Computed values

At the r²SCAN level, PtAs2 (Pa-3) shows a longitudinal sound speed in the polycrystalline material of 5.193 km s⁻¹, a transverse wave speed cT in a polycrystalline solid of 3.065 km s⁻¹ and a Debye temperature ΘD from the average sound velocity of 385.2 K. When it is measured, the Debye temperature is 325 K (approximate). At the GGA-PBEsol level, SnGe₅N₈ (Pm) shows a longitudinal sound speed in the polycrystalline material of 6.527 km s⁻¹, a transverse wave speed cT in a polycrystalline solid of 3.463 km s⁻¹ and a Debye temperature ΘD from the average sound velocity of 489.8 K. At the MACE-MPA-0+D3(BJ) (machine-learned potential) level, In3Al3Sb3PAs2 (Cm) shows a longitudinal sound speed in the polycrystalline material of 4.294 km s⁻¹, a transverse wave speed cT in a polycrystalline solid of 2.165 km s⁻¹ and a Debye temperature ΘD from the average sound velocity of 238.9 K. According to GGA-PBE, Zr₄O₄Te₃S (R3) has a longitudinal sound speed in the polycrystalline material of 5.016 km s⁻¹, a transverse wave speed cT in a polycrystalline solid of 2.439 km s⁻¹ and a Debye temperature ΘD from the average sound velocity of 310.7 K. According to GGA-PBE, K₄Br₃Cl (Im3̄m) has a longitudinal sound speed in the polycrystalline material of 3.154 km s⁻¹, a transverse wave speed cT in a polycrystalline solid of 1.706 km s⁻¹ and a Debye temperature ΘD from the average sound velocity of 178.7 K. According to WC, ZnO (F-43m) has a longitudinal sound speed in the polycrystalline material of 5.938 km s⁻¹, a transverse wave speed cT in a polycrystalline solid of 2.568 km s⁻¹ and a Debye temperature ΘD from the average sound velocity of 379.0 K. Measurements on ZnO (P63mc) find a longitudinal speed of sound of 5.96 km/s (Voigt-Reuss-Hill average of measured elastic constants) and a Debye temperature of 415 K. Measurements on ZnO (wurtzite, P63mc) find a transverse speed of sound of 2945 m/s, or 2.945 km/s. According to Stillinger-Weber (force field), zinc-blende HgTe has a longitudinal sound speed in the polycrystalline material of 2.759 km s⁻¹, a transverse wave speed cT in a polycrystalline solid of 1.335 km s⁻¹ and a Debye temperature ΘD from the average sound velocity of 138.3 K. Experiment gives it a longitudinal speed of sound of 2.76 km/s (298 K) and a Debye temperature of 141.5 K. At the GFN1-xTB (tight binding) level, gray tin (Sn) shows a longitudinal sound speed in the polycrystalline material of 3.768 km s⁻¹, a transverse wave speed cT in a polycrystalline solid of 1.715 km s⁻¹ and a Debye temperature ΘD from the average sound velocity of 177.0 K. In the lab, Sn (Fd-3m) shows a Debye temperature of 210 K (gray, calorimetric, low-temperature limit). In the lab, Sn (I41/amd) shows a longitudinal speed of sound of 3.3 km/s (isotropic) and a transverse speed of sound of 1.7 km/s (isotropic). At the GGA-PBEsol level, CaMg₃Se₄ (Pm3̄m) shows a longitudinal sound speed in the polycrystalline material of 5.274 km s⁻¹, a transverse wave speed cT in a polycrystalline solid of 3.124 km s⁻¹ and a Debye temperature ΘD from the average sound velocity of 369.5 K. According to PET-OMAD-S (machine-learned potential), zinc-blende InSb (F-43m) has a longitudinal sound speed in the polycrystalline material of 3.751 km s⁻¹, a transverse wave speed cT in a polycrystalline solid of 2.032 km s⁻¹ and a Debye temperature ΘD from the average sound velocity of 207.2 K. As measured, InSb (F-43m) has a longitudinal speed of sound of 3.59 km/s (293 K), a transverse speed of sound of 1.91 km/s (293 K) and a Debye temperature of 204 K (sphalerite, 300 K). At the MACE-MPA-0 (machine-learned potential) level, Al8N2As4SbP (Fmm2) shows a longitudinal sound speed in the polycrystalline material of 5.966 km s⁻¹, a transverse wave speed cT in a polycrystalline solid of 2.870 km s⁻¹ and a Debye temperature ΘD from the average sound velocity of 356.1 K. According to PET-OMat-S (machine-learned potential), antifluorite Mg₂Si has a longitudinal sound speed in the polycrystalline material of 7.869 km s⁻¹, a transverse wave speed cT in a polycrystalline solid of 4.818 km s⁻¹ and a Debye temperature ΘD from the average sound velocity of 569.5 K. Experimentally, Mg2Si (Fm-3m) has a Debye temperature of 398 K. At the PET-OMat-S (machine-learned potential) level, Al3Ga3As2Sb4 (C222) shows a longitudinal sound speed in the polycrystalline material of 4.488 km s⁻¹, a transverse wave speed cT in a polycrystalline solid of 2.624 km s⁻¹ and a Debye temperature ΘD from the average sound velocity of 285.6 K. According to GGA-PBE, Al₂SbAs (Pmc2₁) has a longitudinal sound speed in the polycrystalline material of 5.083 km s⁻¹, a transverse wave speed cT in a polycrystalline solid of 2.891 km s⁻¹ and a Debye temperature ΘD from the average sound velocity of 320.1 K. At the WC level, antifluorite Mg₂Ge (Fm3̄m) shows a longitudinal sound speed in the polycrystalline material of 6.138 km s⁻¹, a transverse wave speed cT in a polycrystalline solid of 3.853 km s⁻¹ and a Debye temperature ΘD from the average sound velocity of 452.4 K. In the lab, it shows a Debye temperature of 488 K. According to PET-MAD-S 1.6 (machine-learned potential), InGa₂Al₃PN₅ (Cm) has a longitudinal sound speed in the polycrystalline material of 7.627 km s⁻¹, a transverse wave speed cT in a polycrystalline solid of 4.298 km s⁻¹ and a Debye temperature ΘD from the average sound velocity of 606.5 K. According to GGA-PBEsol, CoPdNi (P3m1) has a longitudinal sound speed in the polycrystalline material of 5.772 km s⁻¹, a transverse wave speed cT in a polycrystalline solid of 3.041 km s⁻¹ and a Debye temperature ΘD from the average sound velocity of 442.2 K. According to SevenNet-l3i5 (machine-learned potential), MgO (Fm-3m) has a longitudinal sound speed in the polycrystalline material of 8.766 km s⁻¹, a transverse wave speed cT in a polycrystalline solid of 5.350 km s⁻¹ and a Debye temperature ΘD from the average sound velocity of 826.8 K. Experiment gives it a longitudinal speed of sound of 9.709 km/s (rock salt, 293 K, Hill average of single-crystal constants, resonance), a transverse speed of sound of 6.03 km/s (295 K, Voigt-Reuss-Hill average of measured elastic constants) and a Debye temperature of 942 K (from elastic constants, from Voigt-Reuss-Hill speeds of measured elastic constants). At the GGA-PBEsol level, K₃NaTeSeO₆ (P3) shows a longitudinal sound speed in the polycrystalline material of 3.612 km s⁻¹, a transverse wave speed cT in a polycrystalline solid of 1.952 km s⁻¹ and a Debye temperature ΘD from the average sound velocity of 249.0 K. At the r²SCAN level, Ge shows a longitudinal sound speed in the polycrystalline material of 5.225 km s⁻¹, a transverse wave speed cT in a polycrystalline solid of 3.218 km s⁻¹ and a Debye temperature ΘD from the average sound velocity of 372.6 K. As measured, it has a longitudinal speed of sound of 5.41 km/s, a transverse speed of sound of 3.207 km/s (cubic, 0 K) and a Debye temperature of 360 K (diamond type). At the PET-OMAD-S (machine-learned potential) level, GaBAl₂N₂P₂ (Pm) shows a longitudinal sound speed in the polycrystalline material of 8.186 km s⁻¹, a transverse wave speed cT in a polycrystalline solid of 4.574 km s⁻¹ and a Debye temperature ΘD from the average sound velocity of 641.4 K. At the PBE+D3(BJ) level, KCl (Pm3̄m) shows a longitudinal sound speed in the polycrystalline material of 4.097 km s⁻¹, a transverse wave speed cT in a polycrystalline solid of 2.309 km s⁻¹ and a Debye temperature ΘD from the average sound velocity of 256.5 K. Experiment gives KCl (Fm-3m) a Debye temperature of 227 K (298 K, calorimetric, room temperature fit). Experiment gives KCl (NaCl structure, Fm-3m) a transverse speed of sound of 2.178 km/s (polycrystal, derived from elastic constants and density, VRH average). Experiment gives KCl (rock salt, Fm-3m) a longitudinal speed of sound of 3.947 km/s (single crystal, 298 K, Hill average of single-crystal elastic constants, ultrasonic pulse). At the PET-MAD-S 1.6 (machine-learned potential) level, Au (Fm-3m) shows a longitudinal sound speed in the polycrystalline material of 2.834 km s⁻¹, a transverse wave speed cT in a polycrystalline solid of 1.097 km s⁻¹ and a Debye temperature ΘD from the average sound velocity of 141.7 K. Measurements on it find a longitudinal speed of sound of 3.24 km/s (polycrystal, 295 K), a transverse speed of sound of 1200 m/s (293 K, hard drawn) and a Debye temperature of 165 K (compiled low-temperature limit). According to AM05, gamma-CuBr (F4̄3m) has a longitudinal sound speed in the polycrystalline material of 3.475 km s⁻¹, a transverse wave speed cT in a polycrystalline solid of 1.455 km s⁻¹ and a Debye temperature ΘD from the average sound velocity of 173.1 K. As measured, it has a longitudinal speed of sound of 3.33 km/s (single crystal, low temperature, resonant Brillouin scattering) and a Debye temperature of 207 K (300 K). At the PET-OMat-S (machine-learned potential) level, NiAs₂ (Fm3̄m) shows a longitudinal sound speed in the polycrystalline material of 4.890 km s⁻¹, a transverse wave speed cT in a polycrystalline solid of 2.177 km s⁻¹ and a Debye temperature ΘD from the average sound velocity of 284.6 K. At the MACE-MPA-0 (machine-learned potential) level, SnSi₇GeC₇ (R3m) shows a longitudinal sound speed in the polycrystalline material of 8.187 km s⁻¹, a transverse wave speed cT in a polycrystalline solid of 4.559 km s⁻¹ and a Debye temperature ΘD from the average sound velocity of 654.2 K. At the optB88-vdW level, cubic BP shows a longitudinal sound speed in the polycrystalline material of 11.34 km s⁻¹, a transverse wave speed cT in a polycrystalline solid of 7.474 km s⁻¹ and a Debye temperature ΘD from the average sound velocity of 1069 K. Measurements on BP (F-43m) find a Debye temperature of 985 K. According to r²SCAN, galena (PbS) has a longitudinal sound speed in the polycrystalline material of 3.743 km s⁻¹, a transverse wave speed cT in a polycrystalline solid of 2.111 km s⁻¹ and a Debye temperature ΘD from the average sound velocity of 234.8 K. When PbS (Fm-3m) is measured, the longitudinal speed of sound is 3.649 km/s (295 K, Voigt-Reuss-Hill average of measured elastic constants), the transverse speed of sound is 1900 m/s (300 K, ultrasonic pulse-echo) and the Debye temperature is 227 K (200 K, calorimetric). At the GGA-PBEsol level, In2Ga3AsN4 (P1) shows a longitudinal sound speed in the polycrystalline material of 5.832 km s⁻¹, a transverse wave speed cT in a polycrystalline solid of 3.160 km s⁻¹ and a Debye temperature ΘD from the average sound velocity of 428.2 K. According to r²SCAN, C (Fd3̄m) has a longitudinal sound speed in the polycrystalline material of 18.29 km s⁻¹, a transverse wave speed cT in a polycrystalline solid of 12.46 km s⁻¹ and a Debye temperature ΘD from the average sound velocity of 2271 K. Experiment gives it a longitudinal speed of sound of 18 km/s (diamond, 293 K), a transverse speed of sound of 12300 m/s, or 12.3 km/s (diamond) and a Debye temperature of 1860 K (diamond). According to LDA, BN (F4̄3m) has a longitudinal sound speed in the polycrystalline material of 16.15 km s⁻¹, a transverse wave speed cT in a polycrystalline solid of 10.63 km s⁻¹ and a Debye temperature ΘD from the average sound velocity of 1935 K. Experimentally, BN (F-43m) has a longitudinal speed of sound of 16420 m/s, or 16.42 km/s (zinc blende, average calculated from measured elastic moduli), a transverse speed of sound of 10780 m/s (zinc blende, average calculated from measured elastic moduli) and a Debye temperature of 1700 K (zincblende, derived from infrared spectrum, infrared spectroscopy). According to GGA-PBE, Be2SiGeAs4 (I-4) has a longitudinal sound speed in the polycrystalline material of 5.761 km s⁻¹, a transverse wave speed cT in a polycrystalline solid of 3.525 km s⁻¹ and a Debye temperature ΘD from the average sound velocity of 428.1 K.